First-principles data

formula, space group, system, expt., theory, remark, result
face-centered cubic rhenium, -, -, Re (P63/mmc): bulk modulus 372 GPa (300 K), GGA-PBEsol, -, bulk modulus 392 GPa
Ge₂PBr, -, "two-dimensional (2D) nanosheet, isotropic in-plane strain of +2%", -, HSE03, -, electron affinity 4.25 eV
Ba2ZrSnO6, P4/mmm, +1% uniaxial strain along [100], -, GGA-PBEsol, doubtful, hole mass (harmonic mean over directions) 1.315 m_e
ScInO₃, R32, in the InGaO₃ lattice, -, LDA, -, hole mass (harmonic mean over directions) 1.382 m_e
Al₂Ru₃Nb, P3̄m1, -, -, GGA-PBE, -, "resistivity times mean free path, ρλ (along c) 17.55 10⁻¹⁶ Ω m²"
VTaN₂, P6̄, 6 GPa, -, GGA-PBE, -, volume 10.3 Å³/atom
YAlO₃ (yttrium orthoaluminate), Pm3̄m, in the LaAlO₃ lattice, -, GGA-PBE, -, calculated smallest direct gap 3.347 eV
SnCuO₂, P4mm, uniaxial [001] strain of +3%, -, WC, -, calculated band gap 0.00 eV
Al₂GaP₃, P3m1, -, -, r²SCAN, -, elastic Debye temperature 518.2 K
TaSi₅C₃Ge₃, Cm, -, -, LAK, -, density of states within about 0.4 eV of the Fermi level 0.271 states/eV per atom
MgPb4S3Se2, Cm, -, -, LDA, -, volume 24.7 Å³/atom
CdI2-type hafnium disulfide, -, uniaxial [11̄00] strain of -1%, -, GLLB-SC, doubtful, mean electron mass 0.59 m_e
GeSe (germanium selenide), -, "two-dimensional (2D) nanosheet, uniaxial Δa/a_0 = +2.25% at fixed transverse dimensions, with a the shortest lattice vector", -, HSE06@PBE, -, electron affinity 3.32 eV
In₂Sc₃N₅, I4/mmm, -, -, BLYP, doubtful: it includes the strain energy of another functional's geometry, energy of formation -1.10 eV/atom
NiCo₂Fe₃, Cmmm, under biaxial strain of -2% in the (001) plane, -, GGA-PBE, -, volume 11.4 Å³/atom
Li₂HSeCl, Imma, -, -, GGA-PBE, -, bulk modulus 13 GPa
Zr3N, R-3c, -, -, LDA, -, density of states at the Fermi level 0.839 states/eV per atom
Zn₆S₂Se₃Te, Cm, "uniaxial [010] strain of -3.6%, laterally clamped", -, PBE+D3(BJ), doubtful, hole mass (harmonic mean over directions) 0.465 m_e
VPtSi, F-43m, on the lattice of VRuSi, -, PET-OMat-S (machine-learned potential), -, lowest optical phonon at the zone centre (negative if imaginary) 262.9 cm⁻¹
Pb₂Cs₂Cl₃Br₃, P4̄m2, -, -, r²SCAN, -, mean electron mass 0.26 m_e
Nb, Im-3m, -, "shear modulus 38 GPa (annealed), Young's modulus 103.4 GPa (298 K), C11 247.4 GPa (bcc, single crystal, ultrasonic), C12 134.5 GPa (bcc)", GGA-PBE, -, density of states within about 0.2 eV of the Fermi level 1.543 states/eV per atom; mean Fermi velocity 5.509 10⁵ m/s; shear modulus (Hill average) 26.03 GPa; Young's modulus (Hill average) 74.29 GPa; elastic constant C11 241.5 GPa; elastic constant C12 133.3 GPa
HfTi2N3, P-3m1, -, -, SevenNet-l3i5 (machine-learned potential), -, bulk modulus 267 GPa
cubic lead hafnate, -, -, PbHfO3 (Pbam): volume 14.12 Å³/atom (diffraction), rev-vdW-DF2, -, volume 14.1 Å³/atom
ScInN2, R-3m, "+2% biaxial strain in the (10-10) plane, other dimensions held", -, MACE-MPA-0 (machine-learned potential), -, "energy relative to the unstrained cell 10.34 meV/atom; mean in-plane stress, positive in tension 6.444 GPa"